Computed values

HSE06@PBE run on Mo2Se3Te [Pmm2] finished: calculated largest energy gap near the Fermi level = 1.117 eV, calculated gap between the highest occupied and lowest unoccupied levels = 1.117 eV [measured: Mo2Se3Te (alloy, P63/mmc): optical gap = 1.42 eV (1 layer, photoluminescence peak)]
PBEsol run on InGaAl2N4 [Cm], neutral Al-on-Ga antisite, 32-atom cell finished: average outward displacement of the defect's nearest neighbors = -0.044 Å, largest displacement of a host atom = 0.055 Å
PBE run on TiGe2O6 [No. 5] finished: mean bond length at the Ge site for 4-fold coordination = 1.765 Å, mean bond length at the Ti site for 4-fold coordination = 1.817 Å
PBE+D3(BJ) run on Sb2SeTe2 [No. 12], Bi_Te (6-fold site), 1-in-12 replacement finished: substitution energy E_sub = 0.99 eV
PBEsol run on AlB2P2As [Imm2], (010) surface, 6.9 Å film finished: mean nearest-neighbor separation = 2.055 Å, film thickness t from the outermost nuclear positions = 5.771 Å, shortest interatomic distance = 1.944 Å
PBE+D3(BJ) run on SiS2 [No. 14] finished: a = 6.162 Å, b-axis lattice constant = 7.710 Å, c-axis lattice parameter = 5.825 Å
PW91 run on Ag2CuSn(100) surface [No. 11], thickness t = 14.6 Å (remark: doubtful: it includes the strain energy of another functional's geometry) finished: surface energy per unit area = 0.54 J/m²
PBEsol run on BiCuSeO(100) surface [No. 129], thickness t = 7.9 Å (remark: doubtful: it includes the strain energy of another functional's geometry) finished: surface energy per unit area = 0.48 J/m²
PBEsol run on SrCaZn4P4 [No. 12] (remark: doubtful) finished: effective mass of electrons = 0.32 mₑ
PBE run on SnS2(110) surface [No. 122], thickness t = 9.5 Å (remark: doubtful: it includes the strain energy of another functional's geometry) finished: surface energy per unit area = 0.54 J/m²
PBE0@PBE run on SnPtS4 [C2/m] finished: calculated bandgap energy = 1.99 eV
PBE run on MnVO4(100) surface [No. 65], thickness t = 6.4 Å finished: mean nearest-neighbor separation = 1.822 Å, film thickness t from the outermost nuclear positions = 5.918 Å, shortest interatomic distance = 1.734 Å
PBE run on Ni2Ge(10-10) surface [No. 194], thickness t = 10.5 Å finished: N(E) within ~0.2 eV of E_F = 0.703 states/eV per atom
PBEsol run on PtNiSi [F-43m] finished: N(E) within ~0.4 eV of E_F = 0.440 states/eV per atom
GFN1-xTB (tight binding) run on InGa4P2As3 [R3m] finished: elastic tensor component C44 = 23.32 GPa, ν_H = 0.300, Vickers hardness predicted by an empirical model = 4.361 GPa
PBEsol run on TiGeO4(100) surface [No. 44], thickness t = 5.6 Å finished: ionisation energy = 7.97 eV
rev-vdW-DF2 run on GeBiSbTe4 [No. 12], ultrathin sheet, 1 monolayer finished: calculated bandgap energy = 0.91 eV [measured: bulk GeBiSbTe4 (trigonal, R-3m): band gap = 0.2 eV]
PBEsol run on MgZnSn2O6 [R3], neutral Sn vacancy (site 1 of 2), 40-atom cell finished: average outward displacement of the defect's nearest neighbors = 0.205 Å, largest displacement of a host atom = 0.281 Å
PBEsol run on pyrochlore La2Ti2O7, Al_Ti, 1-in-8 replacement finished: substitution energy E_sub = 3.34 eV
PBE run on YScAlN3 [No. 6], neutral V_Al (6-fold site), 24-atom supercell (remark: doubtful: the moment doesn't fit the electron count, so bands are partly filled on this k-mesh) finished: total spin magnetic moment of the cell = 2.333 μ_B, maximum spin magnetic moment on a single atom = 0.301 μ_B
r2SCAN run on rhombohedral graphite (C) [R-3m], sheet, 4 layers (remark: doubtful) finished: vacuum work function = 4.35 eV [measured: C (graphene, P63/mmc): work function = 4.6 eV (monolayer)]
PBEsol run on pyrite-type PdSe2(010) surface, thickness t = 9.5 Å finished: mean nearest-neighbor separation = 2.450 Å, film thickness t from the outermost nuclear positions = 7.706 Å, shortest interatomic distance = 2.387 Å
PBEsol run on ordered Ge1.5Si1.5N4 [No. 174], Al_Si, 1-in-6 replacement finished: a = 7.873 Å, c-axis lattice parameter = 3.007 Å, avg. dopant–NN distance (4 neighbors) = 1.842 Å, per-atom volume change ΔV/V_0 = 1.801 %
PBEsol run on NaLi3InVO6 [No. 1] (remark: doubtful) finished: effective mass of electrons = 4.28 mₑ
r2SCAN run on Hf5ZrGa2N2 [No. 8] (remark: doubtful: it includes the strain energy of another functional's geometry) finished: enthalpy of formation = -1.18 eV per atom
MACE-MPA-0+D3(BJ) (machine-learned potential) run on ordered Hf0.5Zr0.5Se2 [No. 164], I_Se (site 4 of 4), 1-in-24 replacement finished: substitution energy E_sub = -0.22 eV
HSE06 run on WMo2S4TeSe, sheet finished: calculated bandgap energy = 2.23 eV
r2SCAN run on Sn2Ge3SeTe4(010) surface [No. 8], thickness t = 8.5 Å (remark: doubtful: it includes the strain energy of another functional's geometry) finished: surface energy per unit area = 0.17 J/m²
PBE run on Sc5InO9 [No. 8] finished: hole effective mass m_h* harmonically averaged over directions = 1.201 mₑ
PBE run on ordered Hf0.5Zr0.5N [No. 166], Pb_Zr, 1-in-7 replacement (remark: doubtful: it includes the strain energy of another functional's geometry) finished: substitution energy E_sub = 6.71 eV
PBE+D3(BJ) run on WMoSe2Te2 [No. 6], ultrathin sheet, 2 monolayers (remark: doubtful) finished: ionisation energy = 4.85 eV
PBE run on rutile ZnF2 [P42/mnm], Al substituting for Zn, 1 in 8 finished: calculated largest energy gap near the Fermi level = 3.262 eV, calculated gap between the highest occupied and lowest unoccupied levels = 0.000 eV [measured: undoped ZnF2 (P42/mnm): band gap = 7.0 eV]